Calculated properties

Formula, Space group, Case, Method, Calculated electronic band gap [eV], lab value
In2Te3, R-3m, "2D slab, 2 layers", PBE+D3, 0.00, bulk In2Te3 (F-43m): band gap = 1.2 eV
ZrSe2, -, 2D slab, MS2, 0.63, -
Pb2SSe, P3m1, "(11-20) surface, 10.4 Å film", LDA, 0.33, "bulk PbS0.5Se0.5 (alloy, Fm-3m): band gap = 0.33 eV (300 K)"
La3ScIn2, P-3m1, "(10-10) surface, 4.8 Å film", PBE, 0.00, -